Simulation summary

Q: What does DFT (LDA) give for neutral V(Cl) (site 1 of 3) in tin dichloride (SnCl₂) (space group C2/m, #12) (periodic cell with 27 atoms) (remark: doubtful: the moment doesn't fit the electron count, so bands are partly filled on this k-mesh)?
A: The net spin magnetisation per cell is 0.889 μ_B and the largest local spin magnetic moment μ_spin is 0.347 μ_B.

Q: What does DFT (r2SCAN) give for Sr(Ca) (11-fold site) in Ca₂AuGe₂ (space group C2/m, #12) (1 of 12 replaced)?
A: The D(E) averaged from about 0.4 eV below to about 0.4 eV above EF is 0.281 states/eV per atom.

Task: estimate the DFT (r2SCAN) result for a neutral Cs vacancy in CsSnF3 (space group Pnma) (40-atom cell, from the pure elements).
Answer: formation energy 4.9 eV

Q: What does hybrid DFT (HSE06) give for Sb(Ti) in Cs₂Ag₂TiS₄ (space group P4₂/mcm, #132) (1 of 4 replaced)?
A: The computed occupied-unoccupied gap is 0.756 eV, the net spin magnetisation per cell is 1 μ_B and the largest local spin magnetic moment μ_spin is 0.157 μ_B.

Task: estimate the DFT (PBEsol) result for neutral V(Zn) (next to 6 Hf, 1 In and 4 Zn) in Hf₂Zn₃In (space group Fmmm, #69) (periodic cell with 36 atoms).
Answer: D(E) averaged from about 0.4 eV below to about 0.4 eV above EF 0.522 states/eV per atom

Q: What does hybrid DFT (HSE06) give for Li(Ge) in stannite CZGeSe (space group I-42m, #121) (1 of 4 replaced) (remark: doubtful: a missing or small moment may come from starting with too little spin, or none)?
A: The computed occupied-unoccupied gap is 0.000 eV.

Task: estimate the r²SCAN+D3(BJ)-ATM result for NbMo₁₅ (space group Pm-3m, #221).
Answer: D(E) averaged from about 0.4 eV below to about 0.4 eV above EF 0.557 states/eV per atom

Q: What does hybrid DFT (HSE06) give for the (11-20) surface of VMoN2 (space group P-6m2) (5.6 Å film)?
A: The work function is 4.7 eV.

Q: What does PET-OMat-S (machine-learned potential) give for GaAl4P4As (space group Cm)?
A: The lowest zone-center optical phonon frequency (negative if imaginary) is 87.73 cm^-1.

Task: estimate the DD-RSH-CAM result for hexagonal ZnIn2S4 (space group P-3m1).
Answer: computed largest spacing between adjacent energy levels near the Fermi level 1.390 eV and computed occupied-unoccupied gap 1.390 eV
When ZnIn2S4 (hexagonal, P63mc) is measured, the band gap is 2.4 eV (powder, UV-vis diffuse reflectance).

Q: What does mBEEF give for Ra₂PbTeO₆ (space group Fm-3m, #225)?
A: The computed largest spacing between adjacent energy levels near the Fermi level is 2.145 eV and the computed occupied-unoccupied gap is 2.145 eV.

Task: estimate the DFT (r2SCAN) result for neutral V(In) (next to 4 P) in In₄NP₃ (space group Amm2, #38) (periodic cell with 32 atoms).
Answer: mean outward relaxation of the nearest neighbours around the defect -0.814 Å and maximum host-atom displacement Δr_max 2.351 Å